Computed values

Si2CGe [R3m, No. 160] by PBE => density of states within about 0.4 eV of the Fermi level 0.216 states/eV per atom
In6P3Sb2As [P31m, No. 157] by PBEsol (remark: doubtful: the k-mesh, or the interpolation on it, may be too coarse) => elastic Debye temperature 222.7 K
Fe4Ni [I4/m, No. 87] by PBEsol => net moment 2.15 μB per atom [experiment: Fe0.8Ni0.2 (alloy): saturation moment per atom = 2.22 μB]
inverse Heusler Mn2RuSi [F-43m] by PBEsol (remark: doubtful) => lattice constant a 5.717 Å, density 8.497 g/cm³, mean distance to the nearest neighbour 2.476 Å, shortest distance between two atoms 2.476 Å [experiment: a = 5.826 Å]
GeSn3PO7 [Pmm2, No. 25], far configuration by LDA (remark: doubtful: it includes the strain energy of another functional's geometry) => interaction energy of the pair (negative for attraction) 0.579 eV
1T-SnSSe, ultrathin sheet, 3 ML by LDA => mean electron mass 0.35 electron masses
WMo2Si6 [C222, No. 21], (001) surface, 13.2-Å-thick slab by PET-MAD-S 1.6 (machine-learned potential) => surface energy 1.76 J/m²
SrRh2Ge2 [I4/mmm, No. 139] by PBE => volume 19.5 Å³ per atom